DFT results

At the PET-OMAD-S (machine-learned potential) level, GeSi3 (Cm) (-2% biaxial strain in the (001) plane) shows a V/N of 20.0 Å³/atom.

According to LDA, B4NPAs2 (Pmm2) has a V/N of 14.6 Å³/atom.

According to EAM (force field), CuAl2 (I4/mmm) (uniaxial [100] strain of -2%) has a V/N of 13.3 Å³/atom. When unstrained CuAl2 (I4/mcm) is measured, the volume is 14.96 Å³/atom (diffraction).

At the PET-OMAD-S (machine-learned potential) level, InSc2YN4 (P2/m) shows a V/N of 12.3 Å³/atom.

At the r2SCAN level, KLaTi2O6 (Amm2) (at 2 GPa) (remark: doubtful) shows a V/N of 11.8 Å³/atom.

At the PBEsol level, hcp Zr shows a V/N of 22.5 Å³/atom. In experiments on Zr (P63/mmc), the volume is 23.28 Å³/atom (diffraction).

At the PBEsol level, cubic NbC shows a V/N of 11.0 Å³/atom. As measured, it has a volume of 11.16 Å³/atom (diffraction).

According to MACE-MPA-0 (machine-learned potential), WZrLi2O6 (R3) has a V/N of 11.3 Å³/atom.

At the MACE-MPA-0 (machine-learned potential) level, Ni5CoIr2Si8 (Pm) (uniaxial [010] strain of +2%) shows a V/N of 12.8 Å³/atom.

According to PBE, Ti3Hf2B2C3 (Cm) (ε_biax = -1% in the (010) plane) has a V/N of 11.6 Å³/atom.

At the PBE level, Hg2Cd3Te5 (R3m) (under an applied pressure of 1.5 GPa) shows a V/N of 35.1 Å³/atom.

According to PBEsol, CrV4N5 (I4/m) has a V/N of 8.5 Å³/atom.

According to PBE, NiSmGe3 (Cmmm) has a V/N of 18.7 Å³/atom.

At the WC level, BiSbSe3 (Cc) shows a V/N of 26.7 Å³/atom.

At the SevenNet-0+D3(BJ) (machine-learned potential) level, PtHfSe4 (P2/m) shows a V/N of 21.7 Å³/atom.

According to PBE, ZnCu2O3 (Immm) has a V/N of 9.8 Å³/atom.

According to PBE+D3(BJ), GaInSSe (P3m1) (ε_biax = -1.2% in the (0001) plane) has a V/N of 25.0 Å³/atom.

At the r²SCAN+D3(BJ) level, demicheleite-(Cl) (BiSCl) (under an applied pressure of 3 GPa) shows a V/N of 23.6 Å³/atom. Experimentally, BiSCl (Pnma) at ambient pressure has a volume of 25.33 Å³/atom (diffraction).

At the LDA level, SnHg2Se4 (I-4) shows a V/N of 26.6 Å³/atom. As measured, it has a volume of 27.55 Å³/atom (diffraction).

At the EAM (force field) level, Ni2CoFe (R3m) shows a V/N of 11.3 Å³/atom.

At the PBEsol level, Nb2Ta2Si3Ge (Pm) (ε_biax = -0.75% in the (001) plane) shows a V/N of 15.8 Å³/atom.

At the PBEsol level, TiZrO4 (Cmmm) shows a V/N of 11.5 Å³/atom.

According to PBEsol, SnHfSr2O6 (Fm-3m) (under an applied pressure of 6 GPa) has a V/N of 13.1 Å³/atom.

According to PBE, TaScLi2S4 (P2/m) (uniaxial [010] strain of -1.5%) has a V/N of 16.8 Å³/atom.